First-principles data

Crystal	Space group	Case	Functional	Remark	Result	experimental value
intermetallic CaYPd₄Ga₂	P-6m2, #187	-	MACE-MPA-0 (machine-learned potential)	-	lowest zone-centre optic mode frequency (negative when imaginary) 55.73 1/cm	-
yttrium bismuth oxide Y₆BiO₁₂	R-3, #148	under uniaxial strain of -1.6% in the [0001] direction	PBEsol	-	lowest zone-centre optic mode frequency (negative when imaginary) 125.4 1/cm	-
scandium titanium oxide Sc₄TiO₈	C2/m, #12	-	rigid-ion Morse (force field)	doubtful: it relaxed to a cell whose proportions differ from the given one's by over 8%	lowest zone-centre optic mode frequency (negative when imaginary) 102.9 1/cm	-
intermetallic Au₂Cu₃	I4/mmm, #139	under an applied pressure of 3 GPa	HSE06	-	lowest zone-centre optic mode frequency (negative when imaginary) 82.01 1/cm	-
CuBiS2	Pnma	-2.4% uniaxial strain along [001]	r2SCAN	-	lowest zone-centre optic mode frequency (negative when imaginary) 26.56 1/cm; lattice thermal conductivity at room temperature, averaged over x, y and z 2.748 W/(m·K); orientation-averaged phonon thermal conductivity at room temperature for isotopically pure material 2.751 W/(m·K)	unstrained CuBiS2 (Pnma): thermal conductivity = 0.5 W/(m K) (300 K)
ordered HgSe₀.₆Te₀.₄	R3m, #160	-	PBEsol	-	lowest zone-centre optic mode frequency (negative when imaginary) 15.30 1/cm	-
cotunnite-type ZrO₂	Pnma, #62	-	LDA	-	lowest zone-centre optic mode frequency (negative when imaginary) 119.5 1/cm; orientationally averaged electronic relative permittivity ε_r,∞ 6.207; polarization-averaged long-wavelength refractive index 2.491	ZrO2 (phase not stated): electronic permittivity = 4.8 (refractive index squared), refractive index = 2.13
Ca3AuN	Pm-3m	-	PBEsol	-	lowest zone-centre optic mode frequency (negative when imaginary) 68.57 1/cm	-
barium vanadium palladium oxide BaV₂PdO₈	P-3, #147	ε_biax = -2% in the (11-20) plane	r2SCAN	-	lowest zone-centre optic mode frequency (negative when imaginary) 84.75 1/cm; orientationally averaged electronic relative permittivity ε_r,∞ 5.316; polarization-averaged long-wavelength refractive index 2.306	-
BaGeF₆	R-3m, #166	-	r2SCAN	-	lowest zone-centre optic mode frequency (negative when imaginary) -45.50 1/cm	-
Heusler NbCo₂Al	-	sheared by +1.5% between the [001] and [110] axes	r2SCAN	-	lowest zone-centre optic mode frequency (negative when imaginary) 219.2 1/cm	-
ordered Ga₀.₅Al₀.₅P	R-3m, #166	+3% equibiaxial strain in (0001), other strain components zero	r2SCAN	-	lowest zone-centre optic mode frequency (negative when imaginary) 38.56 1/cm	-
In₆P₃AsSb₂	P3m1, #156	[1-100] axis strained by -1.5%, remaining dimensions unchanged	PET-OMat-S (machine-learned potential)	-	lowest zone-centre optic mode frequency (negative when imaginary) 23.45 1/cm	-
vanadium oxide V₂O₅	P-1, #2	under uniaxial strain of -1% in the [100] direction	rVV10	-	lowest zone-centre optic mode frequency (negative when imaginary) 74.75 1/cm	-
TaNb₂S₂Se₄	P3m1, #156	-	r2SCAN+rVV10	-	lowest zone-centre optic mode frequency (negative when imaginary) 21.39 1/cm	-
ordered Ga₀.₅Al₀.₅As	R3m, #160	-	PBEsol	-	lowest zone-centre optic mode frequency (negative when imaginary) 51.85 1/cm	-